[SevenNet-l3i5 (machine-learned potential)] Al3Zr3C5 (P63/mmc), +3% uniaxial strain along [0001]: average volume per atom = 12.6 Å³/atom
[PBEsol] Sn3Ag5Ni4 (P3m1): average volume per atom = 15.6 Å³/atom
[PBEsol] SiGe (P3m1), +2% biaxial strain in the (10-10) plane: average volume per atom = 22.1 Å³/atom
[LDA] lead zirconate titanate 50/50 (P4/mmm), at 7.5 GPa: average volume per atom = 12.4 Å³/atom
[PET-MAD-S 1.6 (machine-learned potential)] cubic strontium difluoride, at 4 GPa: average volume per atom = 15.4 Å³/atom; vs measured: SrF2 (Fm-3m) at ambient pressure: volume = 16.26 Å³/atom (diffraction)
[PBE] Nb2Ta2CN3 (P-6m2), +1.6% biaxial strain in the (0001) plane: average volume per atom = 11.2 Å³/atom
[BKS (force field)] silicon dioxide (Pna21), +0.8% uniaxial strain along [001] (remark: doubtful: it relaxed to a cell whose proportions differ from the given one's by over 8%): average volume per atom = 14.9 Å³/atom; vs measured: unstrained SiO2 (P3221): volume = 12.56 Å³/atom (diffraction)
[MACE-MPA-0+D3(BJ) (machine-learned potential)] Ti2N2O (Cmc21): average volume per atom = 16.0 Å³/atom